Calculated properties

Q: What does r2SCAN+rVV10 give for the (10-1) surface of HoErOs2B4 in P21/m?
A: The vacuum work function is 2.7 eV.

Task: estimate the r2SCAN result for tetragonal Co₃NiSi₈ in P4/mmm.
Answer: bulk modulus K 178 GPa

Task: estimate the r2SCAN result for trigonal Be₆BN₄ (011̄1) in P3m1.
Answer: surface energy γ 1.6 J/m2

Task: estimate the a hybrid's calculation of manganese's light (HSE06 ΔSCF on r2SCAN+U's structure, scaled to measurement) result for monoclinic PbCdBr₄ in P2/c.
Answer: Mn²⁺ photoluminescence (PL) energy 1.94 eV

Q: What does r2SCAN give for monoclinic SnSi₂O₅ in P2₁/c?
A: The elastic shear modulus is 25 GPa and the tensile modulus is 54 GPa.

Task: estimate the G₀W₀@r2SCAN result for trigonal MnCrHfO₇ in P3̄ (start: r²SCAN).
Answer: r2SCAN+G0W0 band gap 3.73 eV, G0W0/r2SCAN lowest spin-allowed direct bandgap 3.79 eV, CBM spin splitting (G0W0, r²SCAN starting point) 0.06 eV and exchange splitting of the valence band maximum from G₀W₀ on top of r²SCAN 0.49 eV

Q: What does r2SCAN+U give for orthorhombic Mg₃VO₄ in Cmmm?
A: The formation energy from the elements is -2.8 eV/atom.

Task: estimate the HSE06 result for monoclinic Ca₂La₂NiO₇ in C2.
Answer: calculated direct band gap 3.16 eV and calculated Eg (with SOC) 2.98 eV

Q: What does HSE06 give for orthorhombic LiBeGa₃As₄ in I222?
A: The calculated bandgap is 1.6 eV.

Q: What does r2SCAN give for tetragonal Al₃F₁₁ in I4₁/amd?
A: The formation energy from the elements is -3.3 eV/atom.

Q: What does HSE06 give for tetragonal CsBaCaH₃S in I4mm?
A: The calculated direct band gap is 4.09 eV and the calculated Eg (with SOC) is 3.65 eV.

Q: What does r2SCAN+rVV10 give for orthorhombic GeSi₁₃C₁₄ in Pmm2?
A: The formation energy from the elements is -0.3 eV/atom.

Task: estimate the optB86b-vdW result for triclinic bismuthyl nitrate in P1̄.
Answer: formation energy from the elements -0.8 eV/atom

Task: estimate the r2SCAN result for rhombohedral KScZr₂O₂N₂ (0001) in R3̄m.
Answer: vacuum work function 2.8 eV

Task: estimate the r2SCAN result for monoclinic B₉C₂N₉ in Cm.
Answer: net magnetization 0.0 μ_B/atom

Task: estimate the r2SCAN result for cubic Ba₂BiInO₆ (100) in Fm3̄m.
Answer: surface energy γ 1.1 J/m2

Q: What does r2SCAN give for the (10-12) surface of Lu2Re3Al in P63/mmc?
A: The vacuum work function is 3.7 eV.

Task: estimate the r2SCAN result for hexagonal Sc₄Mg₁₁Si in P6̄m2.
Answer: mean atomic volume 23 A^3/atom

Task: estimate the r2SCAN result for cubic ScTaC in F4̄3m.
Answer: mean atomic volume 15 A^3/atom

Task: estimate the r2SCAN result for tetragonal KNbTeO₆ (103) in P4₁ (remark: may be polar).
Answer: surface energy γ 1.1 J/m2

Task: estimate the r2SCAN result for cubic Ag₂Co₂O₇ in Fd3̄m.
Answer: elastic shear modulus 72 GPa and tensile modulus 192 GPa

Task: estimate the r2SCAN result for triclinic Rh₄GaGeAs₂ (11̄0) in P1.
Answer: r2SCAN molecular adsorption energy of H₂ -0.44 eV

Task: estimate the r2SCAN result for cubic Zr₈Ni₉Sn₈ in F4̄3m.
Answer: net magnetization 0.0 μ_B/atom

Task: estimate the r2SCAN result for tetragonal Ta₃Si in P4₂/n.
Answer: calculated bandgap 0.0 eV
Experimentally, Ta3Si (A15, Pm-3n) has a band gap of 0 eV (a metal, no gap).

Q: What does r2SCAN give for ScNb2Os4Al in P4/mmm?
A: The density ρ is 13.65 g/cm3, the decomposition energy (negative if stable) is 18 meV/atom, the E_coh per atom is 7.14 eV/atom and the electronic DOS g(EF) is 0.08 per eV per atom.

Q: What does HSE06 give for orthorhombic Rb₂PaTaO₆ in Imma?
A: The calculated bandgap is 4.1 eV.

Q: What does r2SCAN give for monoclinic AgTiNbO₅ (001) in P2₁/m (on: cation)?
A: The H₂O adsorption energy at a metal or metalloid cation site is -0.95 eV, the NH₃ adsorption energy at a metal or metalloid cation site is -1.36 eV and the adsorption energy difference (H₂O minus NH₃) at a metal or metalloid cation site is 0.41 eV.

Task: estimate the r2SCAN result for monoclinic MnPd₁₄PtS₁₆ in C2.
Answer: formation energy from the elements -0.5 eV/atom

Task: estimate the LDA result for monoclinic Hf₆Cd₄Tl₂N₃ (001) in C2/m.
Answer: vacuum work function 4.6 eV

Q: What does r2SCAN+rVV10 give for monoclinic LiY₂FeO₆ in P2₁/c?
A: The highest magnetic moment on any atom is 2.36 μ_B, the μ_0M_s is 0.00 T and the FM stabilisation energy against the most favourable competing order is -6 meV per magnetic atom.

Q: What does PBEsol give for orthorhombic La₃As₂Se in Immm?
A: The formation energy from the elements is -1.8 eV/atom.

Task: estimate the r2SCAN result for the (010) surface of Th2Ir2In in Cmmm (remark: on the Th side of (010), nearest to Ir and Th).
Answer: adsorption energy ΔE_ads of CH₄ dissociated into neighboring fragments, calculated with r2SCAN 0.06 eV